CoCuGaAs (cobalt copper gallium arsenide) (Pmn2_1) / PET-OMat-S (machine-learned potential) / lowest optical phonon at the zone centre (negative if imaginary): 88.78 cm⁻¹
PbCdSe2 (lead cadmium selenide) (Pmn2_1), (1 0 0) slab, 6.1 Å thick film / PBEsol / ionization energy: 5.0 eV
VNi2, (001) film, about 8 Å thick, with Pt for the outermost Ni / PBEsol / work function: 5.2 eV
InAlO3 (indium aluminum oxide) (R3m), (11-20) slab, 4.9 Å thick film / WC / ionization energy: 6.1 eV
Cu2O (Pn-3m), (111) surface, 5.0 Å film / PBE+U / ionization energy: 5.3 eV; vs expt.: ionisation energy 5.54 eV (cuprite, simple cubic, (111) face, 300 K, photoemission with 6 eV laser light)
SnPtSe4 (tin platinum selenide) (C2/m), two-dimensional (2D) nanosheet, 1L / LDA / ionization energy: 5.7 eV
ordered InSe0.5S0.5 (P3m1), two-dimensional (2D) nanosheet, 2L / PBE+D3(BJ) / hole mass (harmonic mean over directions): 3.204 m_e
half-Heusler ScPtSb (F-43m), Ni substituting for Pt, 1 in 8 / PBEsol / substitution energy: 0.9 eV
TaSiC2 (P3m1), In substituting for Ta (site 1 of 4), 1 in 12 / PBEsol (remark: doubtful: the average over energy may be far from the value at the Fermi level itself, and can even change the other way) / density of states within about 0.4 eV of the Fermi level: 0.206 states/eV per atom
Mo3WS8 (Imm2), neutral Mo interstitial, 24-atom cell, from the pure elements / LDA (remark: doubtful: it includes the strain energy of another functional's geometry) / defect formation energy: 2.0 eV
AlNbO4 (Cmmm), (010) surface, 9.7 Å film / HSE06 / ionization energy: 8.1 eV
W-Ru compound WRu3 (P6_3/mmc) / PBEsol / lattice constant a: 5.446 Å / lattice constant c: 4.325 Å / density: 14.56 g/cm³ / mean distance to the nearest neighbour: 2.673 Å / shortest distance between two atoms: 2.672 Å